## Ru$_{5}$Co (No. 187), in the unit cell of Ru$_{5}$Ir
GGA-PBEsol results
spin polarisation of the electronic states near the Fermi level: -4.27 %

## trigonal Cs$_{3}$Sb$_{2}$Cl$_{9}$ (No. 150)
DFT-LDA results
average volume per atom: 29.8 A^3/atom
measured: volume 33.68 Å³/atom (diffraction)

## ordered Sc$_{0.25}$Ga$_{0.25}$Al$_{0.5}$N (No. 6), +4.5% biaxial (010) strain at constant perpendicular cell length
GGA-PBEsol results
ΔE vs. the undeformed cell: 56.61 meV per atom
mean biaxial stress (tension positive): 15.98 GPa

## AuCu5Sn6 (C2/m), +3% biaxial strain in the (010) plane, other dimensions held
GGA-PBE results
density of states N(E) averaged over approximately E$_{F}$ ± 0.4 eV: 0.408 states/eV per atom
ΔE vs. the undeformed cell: 16.87 meV per atom
mean biaxial stress (tension positive): 4.330 GPa

## Ba$_{3}$Hf$_{2}$SnO$_{9}$ (No. 47), in the unit cell of Ba$_{3}$Ti$_{2}$SnO$_{9}$
vdW-DF2 results
electron effective mass: 0.43 mₑ

## MoOS (No. 129)
LDA+U results
density of states N(E) averaged over approximately E$_{F}$ ± 0.2 eV: 0.532 states/eV per atom

## Sb$_{2}$Se$_{3}$ (No. 62), +2% uniaxial deformation along [010]
PET-MAD-S 1.6+D3(BJ) (machine-learned potential) results
average volume per atom: 28.0 A^3/atom
measured: unstrained Sb2Se3 (Pnma): volume 27.09 Å³/atom (diffraction)

## HfGeO$_{4}$ (No. 65)
GGA-PBE results
wavenumber of the lowest-lying optical phonon at the Brillouin zone centre (negative if imaginary): 138.1 cm^-1
mean electronic dielectric constant ε$_{∞}$: 4.709
static refractive index n(0) averaged over directions: 2.170